DFT results

Formula; Space group; System; Functional; Remark; Result; lab value
Rb2InGaAs2O; Cm; at p = 3 GPa; PET-OMAD-S+D3(BJ) (machine-learned potential); -; volume 22.3 Å³/atom; -
zincblende MgSe; -; under +3.38% shear between [001] and [110]; DFT (r2SCAN); -; "hole mass (harmonic mean over directions) 0.598 m_e; energy relative to the unstrained cell 2.447 meV/atom; shear stress 0.884 GPa"; -
LiLu2FeO6; R-3; parallel (FM) spin order; DFT-PBEsol; -; magnetic moment 0.30 μB/atom; -
Na2MnSiSe4; P-4; -; DFT-PBEsol; -; largest spin moment on one atom 4.032 μB; -
Sr2TiPtO6; Fm-3m; -; WC; -; computed smallest direct gap 1.072 eV; -
IrNi5; P-62m; at p = 4 GPa; DFT (r2SCAN); -; magnetic moment 0.76 μB/atom; -
ordered Nb3In0.5Ga0.5; Pm-3; under uniaxial strain of +1.2% in the [111] direction; DFT (r2SCAN); -; uniaxial stress, positive in tension 0.772 GPa; -
Ta3PdIr2; P4/mmm; -; MACE-MPA-0 (machine-learned potential); -; "shear modulus (Hill average) 94.74 GPa; Young's modulus (Hill average) 252.0 GPa; elastic constant C11 395.9 GPa; elastic constant C12 172.8 GPa; elastic constant C13 165.7 GPa; elastic constant C33 424.8 GPa"; -
Fe5Ge2; Ibam; -; DFT (r2SCAN); doubtful: it relaxed to a cell whose proportions differ from the given one's by over 8%; "density of states within about 0.4 eV of the Fermi level 0.582 states/eV per atom; spin polarisation near the Fermi level -40.42 %; largest spin moment on one atom 2.818 μB"; -
Co2Zn2GaSn; Amm2; -; DFT-PBEsol; -; volume 15.4 Å³/atom; -
Mg2Be4Se3Te3; P3m1; -; rSCAN; doubtful: it includes the strain energy of another functional's geometry; formation energy -0.79 eV/atom; -
CuO; Cmce; -; WC; -; computed band gap 0.00 eV; -
tetradymite-type Bi2Se2Te; -; -; DFT (LDA); -; computed smallest direct gap 0.697 eV; Bi2Se2Te (alloy, R-3m): band gap 0.25 eV (ARPES at 10-80 K)
ordered AgCd0.5Zn1.5GaS4; P1; under uniaxial strain of -3% in the [010] direction; hybrid DFT (HSE06); -; computed smallest direct gap 2.659 eV; -
Ti2Al7; Fmmm; -; r2SCAN+rVV10; -; density of states within about 0.2 eV of the Fermi level 0.467 states/eV per atom; -
Cs2MnF6; P-3m1; +2% biaxial strain in the (0001) plane; DFT (LDA); doubtful; hole mass (harmonic mean over directions) 8.639 m_e; -
In2O; -; two-dimensional crystal; DFT-PBEsol; -; lowest optical phonon at the zone centre (negative if imaginary) 50.27 cm⁻¹; -
C3I3Sb3; R-3c; at p = 3 GPa; DD-r2SCANH; -; computed smallest direct gap 1.509 eV; -
CdAlInS2Te2; C2; -; DFT (r2SCAN); -; electron effective mass 0.21 m_e; -
RbCN; R3m; on the lattice of KCN; HSE12; -; computed band gap 6.88 eV; -
Fe2Si; P-3m1; spins alternating (11-20) planes; DFT (LDA); doubtful: a label or description may not fit the structure that was computed; magnetic moment 0.00 μB/atom; -
Mg2SnHg2S5; R3m; -; OFR2; -; density of states within about 0.2 eV of the Fermi level 0.152 states/eV per atom; -
C12H12Br2Cl2AuN2; P-1; -; HSE06+D3(BJ); -; volume 12.3 Å³/atom; -
C2H7N3S2; P-1; at p = 1 GPa; r2SCAN+D3(BJ); -; computed band gap 1.62 eV; -